At the HSE06@PBE level, Al2SeS (P3m1) shows a calculated direct gap E_g,dir of 3.147 eV.
At the HSE06@PBE level, ordered Hf0.5Zr0.5O2 (P-4m2, No. 115) (-0.8% strain applied along the [001] axis) shows a calculated direct gap E_g,dir of 6.333 eV.
According to PBE0, Li3N (P6/mmm) (-3% biaxial strain in the (10-10) plane) has a calculated direct gap E_g,dir of 3.184 eV.
According to AM05, ordered Sn0.5Si0.5O2 (Cmmm, No. 65) has a calculated direct gap E_g,dir of 1.601 eV.
At the PBE level, Sr2TiSnO6 (P4/mmm) (at 2.5 GPa) shows a calculated direct gap E_g,dir of 3.115 eV.
At the PBEsol level, InGa2AlO6 (Cm, No. 8) shows a calculated direct gap E_g,dir of 2.407 eV.
According to PBEsol, Zr2GeSiO8 (P3m1) has a calculated direct gap E_g,dir of 3.821 eV.
According to GW (G₀W₀@PBEsol), cubic perovskite CaSnO3 has a calculated direct gap E_g,dir of 4.424 eV.
At the PBE0 level, ordered PbS0.75Se0.25 (R-3m, No. 166) shows a calculated direct gap E_g,dir of 1.469 eV.
At the HSEsol level, YAlO3 (R-3c, No. 167) (pressurized to 2.5 GPa) shows a calculated direct gap E_g,dir of 6.807 eV.
At the HSE06 level, HfGe2TiO8 (C2/m) (-2% biaxial strain in the (010) plane) shows a calculated direct gap E_g,dir of 3.164 eV.
In the lab, BN (hexagonal (h-BN), P63/mmc) shows a smallest direct gap of 6.45 eV (film, doped, 300 K, photocurrent excitation spectroscopy). According to HSE06@PBE, BN (P-6m2, No. 187) (pressurized to 4 GPa) has a calculated direct gap E_g,dir of 5.704 eV.
According to PBEsol, ordered Ga0.2Al0.8P (R3m, No. 160) has a calculated direct gap E_g,dir of 2.097 eV.
According to HSE06@PBE, CaCd2As2 (P-3m1) has a calculated direct gap E_g,dir of 0.810 eV.
According to HSE06@PBE, Ge2N2O (Cmc21, No. 36) has a calculated direct gap E_g,dir of 4.420 eV.
According to PBEsol, rutile-type CaBr2 (+2% [110] uniaxial strain, lateral dimensions fixed) has a calculated direct gap E_g,dir of 4.334 eV.